Simulation summary

[DFT-HSE06] monoclinic KNH2 (P21/m): calculated smallest direct band-gap energy E_g,dir = 3.58 eV
[r2SCAN+rVV10] triclinic Ga3In3Zn4As6Te4 (P1): donor level depth E_C − E_D (hydrogenic model) = 4.9 meV, effective Bohr radius of a hydrogenic donor = 113.8 angstrom, static dielectric constant for point-charge screening = 13.0
[optB86b-vdW] rhombohedral B2S3 (R-3): volume = 17.8 Å³ per atom; vs measured: B2S3 (P21/c): volume = 20.04 Å³/atom (diffraction)
[DFT-r2SCAN] rhombohedral ScTi2B6 (scandium titanium boride) (R-3m), (10-12) slab: work function Φ = 4.02 eV
[DFT-r2SCAN] hexagonal Hf5Ga2B8 (hafnium gallium boride) (P-6m2): volume = 11.8 Å³ per atom
[DFT-PBEsol] tetragonal NaAuIn2S4 (sodium gold indium sulfide) (I-42m): heat of formation = -0.56 eV per atom
[DFT-r2SCAN] tetragonal Ti5Os2O2 (titanium osmium oxide) (I4/mmm): heat of formation = -1.62 eV per atom
[DFT-r2SCAN] orthorhombic intermetallic ZrTiRh (Amm2), (001) slab: E_ads of H2O (r2SCAN) = -1.03 eV, E_ads of NH3 (r2SCAN) = -1.12 eV, r²SCAN relative adsorption energy ΔΔE_ads(H2O − NH3) = 0.10 eV
[DFT-r2SCAN] trigonal intermetallic Rh2In2Sn (P3m1), (0001) slab, slab: large: meta-GGA (r2SCAN) adsorption energy for *H = -0.46 eV, meta-GGA (r2SCAN) adsorption energy for *S = -0.97 eV, r2SCAN-calculated ΔΔE_ads(H − S) = 0.52 eV
[DFT-PBEsol] tetragonal intermetallic Ni4CdGa3Pb (P4/nmm), (001) slab, spin-unpolarized: work function Φ = 4.02 eV
[DFT-r2SCAN] SrCo2Ni3 (P6/mmm): crystallographic density D_x = 7.21 g cm⁻³, cohesive energy E_c = 4.06 eV per atom
[DFT-r2SCAN] orthorhombic intermetallic Li7CaCo10Al12 (Amm2): volume = 14.6 Å³ per atom
[r2SCAN+rVV10] tetragonal Al2GaLi3As2Te2Br2 (P-4m2): crystallographic density D_x = 3.87 g cm⁻³, cohesive energy E_c = 3.46 eV per atom
[DFT-r2SCAN] Ga9Ge2SiBiAs5 (C2), (11-2) surface: specific surface energy = 0.58 J/m2
[DFT-PBEsol] hexagonal Sc4O (scandium oxide) (P63/mmc): bulk modulus K = 80 GPa
[AMSET in r2SCAN with spin-orbit coupling] triclinic Zn2Cd5Hg2Te3Se6 (P1), temperature: 300, carriers: electrons, doping: 19: μ_e (AMSET, 300 K) = 671 cm2/V·s, n-type Seebeck coefficient S (10¹⁹ cm⁻³, 300 K, AMSET) = -61 μV/K, n-type PF_max at 300 K calculated with AMSET = 5.2 μW/(cm K²)
[r2SCAN+rVV10] orthorhombic intermetallic Li4Ra3Bi4 (Immm): G = 21 GPa, Young's modulus of elasticity = 51 GPa
[DFT-r2SCAN] Ir3Si5 (P21/c): particle elongation (Gibbs–Wulff construction) = 1.01, flatness of the equilibrium crystal shape = 1.05, percentage of total facet area from the dominant form in the equilibrium morphology = 17 %, weighted surface energy γ̄ (Wulff shape) = 1.79 J/m2, E_form (5 nm NP) = -0.454 eV per atom, sphericity of the Wulff shape = 0.93
[HSE06 with spin-orbit coupling] orthorhombic Hg2ZnS3 (mercury zinc sulfide) (Cmc21): calculated bandgap energy = 1.25 eV
[r2SCAN+rVV10] tetragonal Sr3P2O (P4/mbm): bulk modulus K = 66 GPa
[r2SCAN+rVV10] cubic La3GeC (Pm-3m), (210) slab: work function Φ = 2.45 eV
[DFT-r2SCAN] W2B3 (Pnma): net magnetic moment μ = 0.00 Bohr magnetons per atom
[r2SCAN+rVV10] Li4HgCdSn2S8 (P1): G = 13 GPa, Young's modulus of elasticity = 34 GPa
[DFT-PBEsol] MgTi6Ru6Al2Bi2 (I-4m2): crystallographic density D_x = 7.49 g cm⁻³, energy relative to the most stable decomposition products = 117 meV per atom, density of states at the Fermi energy = 0.55 per eV per atom
[DFT-r2SCAN] Ca2Si (Fm-3m): G = 27 GPa, Young's modulus of elasticity = 66 GPa
[DFT-r2SCAN] monoclinic In16PbSe7S16 (Cm), (201) slab (remark: may be polar): specific surface energy = 0.33 J/m2
[DFT-HSE06] hexagonal Hf2N2Te (P63/mmc): calculated bandgap energy = 0.00 eV
[DFT-r2SCAN] monoclinic Mg2Sr2Li2SiTe3 (Pm): heat of formation = -1.13 eV per atom
[DFT-r2SCAN] tetragonal BaZr4Tc3Sb (barium zirconium technetium antimonide) (I4/mmm): net magnetic moment μ = 0.00 Bohr magnetons per atom
[r2SCAN+U] monoclinic Ba2NiPtO6 (barium nickel platinum oxide) (P21/m): volume = 14.4 Å³ per atom
[DFT-r2SCAN] orthorhombic Ba4Hf4O13 (Immm): heat of formation = -3.42 eV per atom
[DFT-r2SCAN] tetragonal V2ThSiCP (P4/mmm): bulk modulus K = 179 GPa